{"formula": "tetragonal iridium monosilicide", "sg": "No. 129", "xc": "HSE06", "volume [Å³/atom]": 13.7, "lab value": "IrSi (Pnma): volume = 13.99 Å³/atom (diffraction)"}